Na3CrB2O6 (P21/c) by PBE+U -> net moment 0.25 μB per atom
FeCo6 (R-3m), -0.75% biaxial strain in the (0001) plane by PBEsol -> net moment 1.69 μB per atom
FePtNi2 (Pmm2) by vdW-DF -> net moment 1.20 μB per atom
VPt2Se6 (P-3m1), on the lattice of TaPt2Se6 by rev-vdW-DF2 -> net moment 0.13 μB per atom
cubic O<sub>3</sub>RuSr, P = 5 GPa by HSE06 -> net moment 0.40 μB per atom [lab value: O3RuSr (Pnma): net moment 0.324 μB/atom (roughly, extrapolated to 0 K, by SQUID magnetometry, on a single crystal)]
VMoSSe3 (P3m1), on the lattice of TaMoSSe3 by r2SCAN+rVV10 -> net moment 0.16 μB per atom
MnFeCr4S8 (F-43m), -3% uniaxial strain along [110] by PBE (remark: not the ground state) -> net moment 1.46 μB per atom
monoclinic Ag<sub>2</sub>Co<sub>2</sub>O<sub>6</sub>Te (C2/m, monoclinic) by r2SCAN -> net moment 0.00 μB per atom
Sn3CuO4 (R3m), at 1 GPa by LDA -> net moment 0.00 μB per atom
rhombohedral Co<sub>2</sub>Fe<sub>2</sub>MnNiPdPt (R3m, rhombohedral) by WC -> net moment 1.72 μB per atom
CaCu5-type Co<sub>5</sub>La by rVV10 -> net moment 1.10 μB per atom [lab value: saturation moment per atom 1.18 μB (CaCu5 type)]
Mn2IrPd (C2/m), +2% biaxial strain in the (001) plane by PBE -> net moment 0.00 μB per atom